DFT results

Experimentally, Al0.5Ga1.5O3 (alloy, monoclinic beta, C2/m) has a band gap of 5.15 eV (film, XPS energy loss onset). With HSE, we obtain for Ga3AlO6 (space group No. 8) a calculated smallest valence-to-conduction band separation at the same k-point of 4.65 eV, a calculated E_gap with SO coupling of 4.61 eV, a crystallographic density Dx of 5.41 g cm⁻³ and an energy above the lowest-energy combination of other phases of 5 meV per atom. With HSE06+D3, we obtain for AlOBr (space group Pca21) a calculated smallest valence-to-conduction band separation at the same k-point of 4.46 eV, a calculated E_gap with SO coupling of 4.37 eV, a crystallographic density Dx of 3.47 g cm⁻³ and an energy above the lowest-energy combination of other phases of 56 meV per atom. With HSE, we obtain for CsNbN2 (space group No. 122) a calculated smallest valence-to-conduction band separation at the same k-point of 2.73 eV, a calculated E_gap with SO coupling of 2.66 eV, a crystallographic density Dx of 5.00 g cm⁻³ and an energy above the lowest-energy combination of other phases of -165 meV per atom. Calculations on RbWF6 (space group No. 148) with HSE yield a calculated smallest valence-to-conduction band separation at the same k-point of 2.12 eV and a calculated E_gap with SO coupling of 1.95 eV. With HSE, we obtain for In2IrO6 (space group No. 136) a calculated smallest valence-to-conduction band separation at the same k-point of 1.34 eV and a calculated E_gap with SO coupling of 1.17 eV. In the lab, VMoO5 (P4/n) shows an optical gap of 0.9 eV (direct allowed plot, lower of two edges, photoacoustic spectroscopy) and a band gap of 1.6 eV (photoacoustic spectroscopy). With HSE, we obtain for VMoO5 (space group No. 85) a calculated smallest valence-to-conduction band separation at the same k-point of 3.08 eV and a calculated E_gap with SO coupling of 3.06 eV. Calculations on CaSiAs2 (space group I-42d) with HSE yield a calculated smallest valence-to-conduction band separation at the same k-point of 2.09 eV. With HSE, we obtain for Ac2GaAlO6 (space group No. 225) a calculated smallest valence-to-conduction band separation at the same k-point of 5.57 eV. With HSE, we obtain for Ba4Ta2O9 (space group P321) a calculated smallest valence-to-conduction band separation at the same k-point of 5.71 eV and a calculated E_gap with SO coupling of 5.61 eV. Calculations on CdMo4S8 (space group No. 194) with HSE yield a calculated smallest valence-to-conduction band separation at the same k-point of 1.19 eV and a calculated E_gap with SO coupling of 0.73 eV. Calculations on In2Si4O9 (space group No. 176) with HSE yield a calculated smallest valence-to-conduction band separation at the same k-point of 3.32 eV and a calculated E_gap with SO coupling of 3.25 eV. Calculations on TlCd2O2(BO3) (space group C2/m) with HSE yield a calculated smallest valence-to-conduction band separation at the same k-point of 1.51 eV and a calculated E_gap with SO coupling of 1.51 eV.